1. Se3 Te1 W2 (C2/m), 2D sheet, 2-layer-thick film: HSE06@PBE calculated smallest direct gap 1.761 eV
2. magnesium zinc oxide MgZnO₂ (R3̄m), (112̄0) face, thickness t = 4.5 Å: HSE06@PBE calculated smallest direct gap 2.021 eV; vs measured: MgZnO2 (alloy, P63mc): band gap 4.5 eV (film)
3. Rb2BrI (P4/mmm): WC calculated smallest direct gap 3.949 eV
4. rutile (TiO₂), (100) face, thickness t = 4.6 Å: HSEsol calculated smallest direct gap 4.894 eV; vs measured: bulk TiO2 (rutile, P42/mnm): smallest direct gap 3.2 eV